antifluorite K2ReBr6: theory against experiment

Formation energy
- calculated, PBE: -0.988 eV/atom
- expt.: -1036 kJ/mol, or -1.193 eV/atom (formation enthalpy, single crystal, 298 K)

Volume
- calculated, PBE: 33.37 Å³/atom
- expt.: 31.65 Å³/atom (diffraction)

Density
- calculated, PBE: 4.11 g/cm³
- expt.: 4.4 g/cm³ (J1_1 type, X-ray density)